| compound | space group | system | measured | method | remark | result |
|---|---|---|---|---|---|---|
| Li2NiSn2 | I41/amd | - | - | r2SCAN meta-GGA | - | magnetic moment 0.00 μB/atom |
| CdSbS2Br | C2/m | - | - | a photodiode's simulation (drift-diffusion, with HSE06's gap and carriers and r2SCAN+rVV10's spectrum) | - | bandwidth-efficiency product 0.00 GHz |
| Ta3Be2 | P4/mbm | (301) slab | - | r2SCAN meta-GGA | - | surface energy 3.16 J/m2 |
| (H3O)2TiF6 | P41212 | (001) slab | - | r2SCAN+rVV10 | - | ionization potential 9.81 eV |
| Ho2FeAl3 | R-3m | (11-20) slab | - | r2SCAN+rVV10 | - | surface energy 1.74 J/m2 |
| Zn2PI | I-42d | - | - | AMSET without the carriers' screening of phonons (r2SCAN's bands fitted to HSE06's, with spin-orbit coupling) | - | share of polar phonons in the pure crystal's scattering of holes at 900 K 94 %; ratio of the best axis's peak power factor with holes at 900 K by AMSET to the worst axis's at that doping 1.1; peak power factor with holes at 900 K by AMSET along the best axis 9.5 μW/(cm K²); conductivity with 10¹⁹ holes per cm³ at 900 K by AMSET 6 S/cm; mobility with 10¹⁹ holes per cm³ at 900 K by AMSET 4 cm²/(V s) |
| Ge2Te3 | C2 | - | - | r2SCAN+D4 | - | volume 34.4 Å³/atom |
| Hf2GaN | P63/mmc | - | - | G0W0 from r2SCAN | - | lifetime of electrons at 2 eV by G0W0 8.6 fs; inelastic mean free path of electrons at 2 eV by G0W0 4.0 nm; inelastic mean free path of electrons at 5 eV by G0W0 0.8 nm; lifetime of holes at 2 eV by G0W0 9.3 fs; inelastic mean free path of holes at 2 eV by G0W0 2.77 nm |
| Al4CON2 | I-42m | - | - | r2SCAN meta-GGA | - | density-of-states mass of the electrons 0.41 mₑ; density-of-states mass of the holes 2.36 mₑ; electrons' least distance to the next band, among the states near their edge 0.60 eV; electron mass in the lightest direction 0.37 mₑ; electron mass in the heaviest direction 0.44 mₑ; distance from the electrons' edge to the other spin's 0.00 eV |
| chalcopyrite ZnSnAs2 | I-42d | - | - | r2SCAN meta-GGA | - | hydrostatic piezoelectric coefficient 0.0 pC/N; largest piezoelectric shear coefficient 2.1 pC/N; largest coupling of a shear thickness vibration 0.1 % |
| ordered Zr4.5Ti0.5In | Pmmm | - | - | isotropic Eliashberg theory in PBEsol | - | superconducting temperature by isotropic Eliashberg theory 5.4 K |
| sulvanite-type copper tantalum sulfide | - | - | optical gap 2.7 eV (at an unstated temperature, by optical absorption) | DD-RSH-CAM with spin-orbit coupling | - | computed band gap 3.56 eV |
| ordered KTe0.5Se1.5 | P21/c | (100) slab | - | r2SCAN+rVV10 | - | ionization potential 5.36 eV |
| Cd2ZnTe2Se | P3m1 | - | - | r2SCAN+rVV10 | - | bulk modulus 49 GPa |
| Ga2Si2O7 | C2/m | - | - | HSE06 hybrid DFT | without LO-TO splitting | highest zone-center phonon 1232 cm-1 |
| zinc-blende gallium(III) arsenide | F-43m | - | electronic permittivity 10.9 (cubic) | HSE06, on the structure from r2SCAN | - | electronic permittivity in HSE06 10.86 |
| Hg4BeIn2Te8 | I-4m2 | - | - | phonons at Γ and the response to a field (r2SCAN+rVV10) | - | static permittivity, as AMSET was given it 18.9; polar phonon's effective energy 9 meV |
| ZrSnO4 | P2/c | temperature: 900, bands: hse06, carriers: holes, doping: 19 | - | AMSET without the carriers' screening of phonons (r2SCAN's bands fitted to HSE06's, with spin-orbit coupling) | - | share of polar phonons in the pure crystal's scattering of holes at 900 K 95 %; rate at which polar phonons scatter holes in the pure crystal at 900 K 1096.9 per ps; Seebeck coefficient with 10¹⁹ holes per cm³ at 900 K by AMSET 665 μV/K |
| InAlO3 | P63/mmc | temperature: 300, mass of: Al, mass: 114.8 | - | Boltzmann equation in r2SCAN, with Al's mass set to 114.8 | - | share of the lattice thermal conductivity that is tunnelling between modes at 300 K by the Boltzmann equation in r2SCAN, with one element's mass changed 1.00 %; share of the heat-carrying phonons' scattering that is by four-phonon collisions at 300 K by the Boltzmann equation in r2SCAN, with one element's mass changed 3.0 %; free path beyond which half of the heat is carried at 300 K by the Boltzmann equation in r2SCAN, with one element's mass changed 114.3 nm; lattice thermal conductivity along a at 300 K by the Boltzmann equation in r2SCAN, with one element's mass changed 32.16 W/(m K); lattice thermal conductivity along b at 300 K by the Boltzmann equation in r2SCAN, with one element's mass changed 32.16 W/(m K); lattice thermal conductivity along c at 300 K by the Boltzmann equation in r2SCAN, with one element's mass changed 30.25 W/(m K) |
| CeSiO4 | I41/amd | - | - | r2SCAN meta-GGA | - | shear modulus 62 GPa; Young's modulus 165 GPa |
| Ti2V(PO4)3 | Cmcm | - | - | r2SCAN+U | - | density 3.59 g/cm³; energy above competing phases -1 meV/atom |
| BaHg2Bi | Fm-3m | - | - | r2SCAN, from the Fermi surface | - | mean plasma frequency 4.68 eV |
| Re2C | R3m | spin-orbit: if heavy | - | Ziman's formula (on r2SCAN's electron-phonon coupling, with PBEsol's spin-orbit correction) | - | rise of the phonon-limited resistivity with temperature at 300 K in r2SCAN, with any correction for spin-orbit coupling 0.393 % per K |
| Ca3RhN3 | P63/m | - | - | r2SCAN meta-GGA | - | formation energy -0.74 eV/atom |